rhombohedral Nb2NiAl3 (R-3m, #166) / MACE-MPA-0 (machine-learned potential) (remark: without LO-TO splitting) / highest zone-center phonon 472 cm⁻¹
tetragonal Ag8In (I4/mmm, #139) / PBEsol (remark: without LO-TO splitting) / highest zone-center phonon 152 cm⁻¹
wurtzite CdS, biaxially strained by -2% in the (10-10) plane / LDA (VWN) / computed smallest direct gap 0.927 eV; vs experiment: unstrained CdS (P63mc): band gap = 2.5 eV
Zn6STe5 (P3m1), -3% biaxial strain in the (10-10) plane / PBEsol / computed band gap 0.4 eV
monoclinic C4H9N7 (P21/m, #11), P = 4 GPa / HSE06+D3(BJ) (remark: doubtful) / electron effective mass 2.73 electron masses
rhombohedral SrSnHf2O6 (R3, #146) / HSE06 / computed band gap 4.2 eV
monoclinic CuV3O8 (C2/m, #12) / r²SCAN (remark: doubtful) / volume 12 Å³ per atom
monoclinic ordered Cd0.75Zn0.25Se (C2/m, #12) / PET-OMAD-S (machine-learned potential) / volume 21 Å³ per atom
monoclinic Cu3BiSe4 (C2/m, #12) / PBEsol / mean distance from the Cu site to its first shell of neighbours 2.518 Å
In2Al4P3Sb3 (P3m1) / HSE06 / computed band gap 0.3 eV
tetragonal La2Co3RuGe4 (P-4m2, #115) / PBEsol+SOC / density of states within about 0.2 eV of the Fermi level 0.642 states/eV per atom / largest spin moment on one atom 0.615 μB / largest orbital moment on one atom, in size 0.036 μB
tetragonal Mn5Fe2Ni3 (P4/mmm, #123) / OFR2 (remark: doubtful: it includes the strain energy of another functional's geometry) / formation energy 0.0 eV per atom
tetragonal Zr4RuCo (I422, #97) / RPA@r2SCAN / formation energy -0.3 eV per atom
36H-SiC, applied [0001]–[11-20] shear of +2.25% / PBEsol / computed band gap 1.6 eV; vs experiment: unstrained SiC (phase not stated): band gap = 2.99 eV (indirect)
trigonal In8N3As4P (P3m1, #156) / PET-OMAD-S (machine-learned potential) / lowest optical phonon at the zone centre (negative if imaginary) 13.35 cm⁻¹
cubic TiNi2Sb (Fm-3m, #225) / LDA (VWN) / density of states within about 0.2 eV of the Fermi level 0.559 states/eV per atom / mean Fermi velocity 3.903 10⁵ m/s
monoclinic Pb2CdSnSe2S2 (Pm, #6), biaxially strained by +0.8% in the (100) plane / PBEsol / energy relative to the unstrained cell 0.694 meV/atom / mean in-plane stress, positive in tension 0.610 GPa
hexagonal Sc5In3 (P63/mcm, #193) / MACE-MPA-0 (machine-learned potential) (remark: without LO-TO splitting) / highest zone-center phonon 233 cm⁻¹
tetragonal Pt2CoNiAl4 (P4mm, #99) / HSE06 / density of states within about 0.2 eV of the Fermi level 0.305 states/eV per atom
orthorhombic GeSe2 (Fdd2, #43), biaxially strained by -2.4% in the (100) plane / r²SCAN / computed band gap 1.9 eV; vs experiment: unstrained GeSe2 (amorphous): optical gap = 2.18 eV (298 K, Tauc gap)
monoclinic Zr2IrNiGe4 (Pm, #6), [001] axis strained uniaxially by -1.5% / r²SCAN / volume 17 Å³ per atom
cubic MoMn3Te4 (P-43m, #215) / MACE-MPA-0 (machine-learned potential) (remark: without LO-TO splitting) / highest zone-center phonon 184 cm⁻¹
rhombohedral Mo2SnC (R3m, #160) / r2SCAN+rVV10 / computed band gap 0.0 eV
rhombohedral PdNi5Te6Se2 (R3m, #160), P = 2 GPa / r²SCAN / lattice constant a 7.369 Å / lattice constant c 18.49 Å / density 7.581 g/cm³ / mean distance to the nearest neighbour 2.447 Å / shortest distance from Pd to its first shell of neighbours 2.425 Å / longest distance from Pd to its first shell of neighbours 2.558 Å